Computed values

Within DFT (r2SCAN), In substituting for Si (next to 1 Co and 3 Ni) in Co2NiSi6 (P-3m1) (16.7% In) is found to have an electronic DOS in a window of about ±0.4 eV centered on the Fermi energy of 0.321 states/eV per atom.
Within PW91, intermetallic BaMg2Pb2 (P4/nmm) (remark: doubtful) is found to have an electronic DOS in a window of about ±0.4 eV centered on the Fermi energy of 0.249 states/eV per atom.
Within DFT (r2SCAN), zirconium nitride (ZrN) (Immm) (under +3% of biaxial strain in the (110) plane) is found to have an electronic DOS in a window of about ±0.4 eV centered on the Fermi energy of 0.328 states/eV per atom.
Within PBE+D3(BJ), the neutral point defect V(S) in Ti2SSe3 (P3m1) (24-atom cell) (remark: doubtful) is found to have an electronic DOS in a window of about ±0.4 eV centered on the Fermi energy of 0.477 states/eV per atom.
Fe (Cmcm) was studied in DFT-PBEsol (remark: doubtful), where its electronic DOS in a window of about ±0.4 eV centered on the Fermi energy equals 1.268 states/eV per atom, its unscreened plasma energy averaged over polarisation directions equals 7.057 eV and its ⟨ρλ⟩ (orientational average) equals 4.081 10⁻¹⁶ Ω m². In the lab, Fe (Im-3m) shows a plasma energy of 4.09 eV (by Drude fit to optical constants).
Within DFT (LDA), the point defect Pb(In) in L12 Ag3In (1 in 8) is found to have an electronic DOS in a window of about ±0.4 eV centered on the Fermi energy of 0.321 states/eV per atom.
Within PBE+D3(BJ), Na2SeO (P4/mmm) (remark: doubtful: the average over energy may be far from the value at the Fermi level itself, and can even change the other way) is found to have an electronic DOS in a window of about ±0.4 eV centered on the Fermi energy of 0.540 states/eV per atom.
Within DFT-PBEsol, Al substituting for Si (site 2 of 3) in NbSi3C4 (P3m1) (1 in 12) (remark: doubtful: the average over energy may be far from the value at the Fermi level itself, and can even change the other way) is found to have an electronic DOS in a window of about ±0.4 eV centered on the Fermi energy of 0.238 states/eV per atom.
The point defect Cu(Fe) in a sheet of iron bromide (FeBr2) (25% Cu) was studied in DFT-PBEsol, where its electronic DOS in a window of about ±0.4 eV centered on the Fermi energy equals 0.864 states/eV per atom, its spin polarization ratio near the Fermi energy equals -79.77 %, its total spin moment ms of the cell equals 13 Bohr magnetons and its maximum local spin moment equals 3.457 Bohr magnetons.
Within rSCAN, the point defect Cl(S) in cobalt sulfide (CoS2) (Pa-3) (1 in 16) is found to have an electronic DOS in a window of about ±0.4 eV centered on the Fermi energy of 0.323 states/eV per atom, a spin polarization ratio near the Fermi energy of 82.90 %, a total spin moment ms of the cell of 6.982 Bohr magnetons and a maximum local spin moment of 1.012 Bohr magnetons.
Within r2SCAN+rVV10, a neutral Ge-on-Ni antisite (next to 2 Co, 2 Ge, 2 Ni and 4 Si) in CoNi3GeSi3 (Pm) (32-atom cell) is found to have an electronic DOS in a window of about ±0.4 eV centered on the Fermi energy of 0.321 states/eV per atom.
Within GFN1-xTB (tight binding), the point defect Bi(Ti) in a sheet of titanium selenide (TiSe2) (25% Bi) is found to have an electronic DOS in a window of about ±0.4 eV centered on the Fermi energy of 1.103 states/eV per atom.
A neutral Zn-on-Sb antisite (site 3 of 4) in Fe2ZnHgSb4 (P-3m1) (48-atom cell) was studied in DFT-PBEsol, where its electronic DOS in a window of about ±0.4 eV centered on the Fermi energy equals 0.808 states/eV per atom, its spin polarization ratio near the Fermi energy equals -45.13 %, its total spin moment ms of the cell equals 14.2 Bohr magnetons and its maximum local spin moment equals 1.298 Bohr magnetons.
Within DFT-PBEsol, the point defect Ga(Si) (next to 3 Si and 1 Sn) in SiSn (R3m) (25% Ga) is found to have an electronic DOS in a window of about ±0.4 eV centered on the Fermi energy of 0.245 states/eV per atom.
Within WC, the point defect Ru(Co) in cobalt nickel silicide (CoNiSi4) (R-3m) (1 in 4) is found to have an electronic DOS in a window of about ±0.4 eV centered on the Fermi energy of 0.231 states/eV per atom.
The neutral point defect V(C) (site 1 of 4) in titanium molybdenum carbide (Ti4Mo4C5) (Cm) (26-atom cell) was studied in DFT-PBE, where its electronic DOS in a window of about ±0.4 eV centered on the Fermi energy equals 0.624 states/eV per atom.
Within DFT-PBE, the point defect Ni(Cu) (12-fold site) in cuprostibite (Cu2Sb) (under -1.5% of biaxial strain in the (001) plane, 1 in 16) is found to have an electronic DOS in a window of about ±0.4 eV centered on the Fermi energy of 0.326 states/eV per atom.
Ga2NP (R3m) was studied in MS2 (remark: doubtful), where its electronic DOS in a window of about ±0.4 eV centered on the Fermi energy equals 0.056 states/eV per atom.
Within BLYP, Pd substituting for Co in fluorite-type CoSi2 (Fm-3m) (1 in 8) is found to have an electronic DOS in a window of about ±0.4 eV centered on the Fermi energy of 0.308 states/eV per atom.
In2PSb (R3m) was studied in DFT-PBEsol, where its electronic DOS in a window of about ±0.4 eV centered on the Fermi energy equals 0.065 states/eV per atom.
The point defect P(Se) (site 5 of 8) in hafnium zirconium titanium selenide (HfZrTi2Se8) (P3m1) (4.17% P) was studied in rev-vdW-DF2, where its electronic DOS in a window of about ±0.4 eV centered on the Fermi energy equals 0.276 states/eV per atom.
Within TPSS, molybdenum rhenium sulfide (Mo3ReS8) (Pmm2) is found to have an electronic DOS in a window of about ±0.4 eV centered on the Fermi energy of 0.238 states/eV per atom.
The neutral point defect V(C) in magnesium titanium cobalt carbide (MgTiCo6C2) (P4/mmm) (40-atom cell) was studied in DFT-PBEsol, where its electronic DOS in a window of about ±0.4 eV centered on the Fermi energy equals 0.650 states/eV per atom, its spin polarization ratio near the Fermi energy equals -14.18 %, its total spin moment ms of the cell equals 3.897 Bohr magnetons and its maximum local spin moment equals 0.474 Bohr magnetons.
Within DFT (r2SCAN), In2TeP (R-3m) is found to have an electronic DOS in a window of about ±0.4 eV centered on the Fermi energy of 0.214 states/eV per atom.
Within rVV10, Sn2W2S4TeSe3 (P3m1) is found to have an electronic DOS in a window of about ±0.4 eV centered on the Fermi energy of 0.265 states/eV per atom.
Ni3GeSi2 (Pmmn) was studied in DFT-PBE, where its electronic DOS in a window of about ±0.4 eV centered on the Fermi energy equals 0.308 states/eV per atom, its Hill shear modulus equals 56.85 GPa, its E_Hill equals 152.2 GPa, its Poisson's ratio (Voigt–Reuss–Hill average) equals 0.339, its longitudinal sound speed in the polycrystalline material equals 5.831 km/s and its polycrystalline transverse sound velocity equals 2.877 km/s.
Within DFT (r2SCAN), the point defect Cr(Mo) in bcc Mo (1 in 32) is found to have an electronic DOS in a window of about ±0.4 eV centered on the Fermi energy of 0.606 states/eV per atom.
Within DFT-PBE, the point defect Nb(Ta) in hafnium tantalum tungsten carbide (Hf2TaWC3) (R3m) (1 in 4) is found to have an electronic DOS in a window of about ±0.4 eV centered on the Fermi energy of 0.466 states/eV per atom.
Within DFT-PBE, intermetallic TiCo (Pm-3m) is found to have an electronic DOS in a window of about ±0.4 eV centered on the Fermi energy of 0.963 states/eV per atom, a spin polarization ratio near the Fermi energy of 25.31 % and a maximum local spin moment of 0.855 Bohr magnetons.
O1-LiTiS2 was studied in DFT (LDA), where its electronic DOS in a window of about ±0.4 eV centered on the Fermi energy equals 0.427 states/eV per atom.
Within SCAN, Nb2MoCN2 (P-6m2) is found to have an electronic DOS in a window of about ±0.4 eV centered on the Fermi energy of 0.280 states/eV per atom.
Within DFT-PBEsol, intermetallic CoNiAl3 (R3m) is found to have an electronic DOS in a window of about ±0.4 eV centered on the Fermi energy of 0.841 states/eV per atom, a spin polarization ratio near the Fermi energy of -37.25 % and a maximum local spin moment of 1.116 Bohr magnetons.